monoclinic niobium tungsten carbide (Nb$_3$W$_3$C$_5$) in No. 8, +1.6% [100] uniaxial strain by PET-OMat-S (machine-learned potential) → V/N 11.9 Å^3/atom
tetragonal Zr-Fe-Al compound ZrFe$_4$Al$_8$ in No. 139 by PBE → net magnetization 0.37 Bohr magnetons per atom
monoclinic silicon(IV) oxide in No. 15 by GLLB-SC → calculated bandgap energy 10.09 eV [observed: SiO2 (phase not stated): band gap 8.8 eV (approximate value)]
rhombohedral ordered GaP$_{0.25}$As$_{0.75}$ in No. 160, uniaxial ε_[0001] = -4.5%, ε$_⊥$ = 0 by GFN1-xTB (tight binding) → strain energy per atom 18.01 meV per atom, σ (uniaxial, tension positive) -5.675 GPa
tetragonal ordered ZnSe$_{0.25}$Te$_{0.75}$ in No. 115 by PBE → V/N 27.8 Å^3/atom
fluorite-type NbH2 in Fm-3m by WC → elastic constant C$_{44}$ 92.93 GPa, VRH Poisson's ratio 0.308, longitudinal wave speed c$_L$ in a polycrystal 6.735 km/s, polycrystalline shear wave velocity 3.546 km/s, Debye temperature derived from elastic moduli 596.6 K
orthorhombic cobalt palladium germanide (CoPd$_3$Ge$_2$) in No. 38 by WC → net magnetization 0.26 Bohr magnetons per atom
rhombohedral potassium beryllium phosphide (K$_4$BeP$_2$) in No. 166 by HSE06@PBE → calculated minimum direct energy gap 1.798 eV
MgNi2O4 in Fd-3m by LDA → net magnetization 0.28 Bohr magnetons per atom
monoclinic ditantalum pentoxide in No. 12 by HSE06@PBE → calculated bandgap energy 3.97 eV [observed: Ta2O5 (Amm2): band gap 4.0 eV (powder, diffuse reflectance)]
orthorhombic scandium indium nitride (Sc$_2$InN$_3$) in No. 71, external pressure of 2 GPa by PBE → V/N 11.9 Å^3/atom
NiAg2 in I4/mmm by EAM (force field) → bulk elastic modulus 114 GPa
ordered Ta$_{0.5}$Nb$_{0.5}$SeSI$_2$, 2D sheet, in-plane uniaxial ε = +3%, ⊥ shortest lattice translation by PBE (remark: doubtful) → harmonic mean of the directional hole effective masses 1.507 m₀
tetragonal ordered MgS$_{0.25}$Se$_{0.25}$Te$_{0.5}$ in No. 111 by PBEsol (remark: without LO-TO splitting) → highest phonon wavenumber at q = 0 (without LO–TO splitting) 307 1/cm
orthorhombic zirconium vanadium ruthenium silicide (Zr$_2$VRu$_3$Si$_3$) in No. 38 by LDA → net magnetization 0.00 Bohr magnetons per atom
cubic Hf$_3$GeO$_8$ in No. 215 by PBE → mass density 9.432 g/cm3, average nearest-neighbor distance 1.970 Å, cell parameter a 5.060 Å, average Ge-site bond length (4 nearest neighbors) 1.806 Å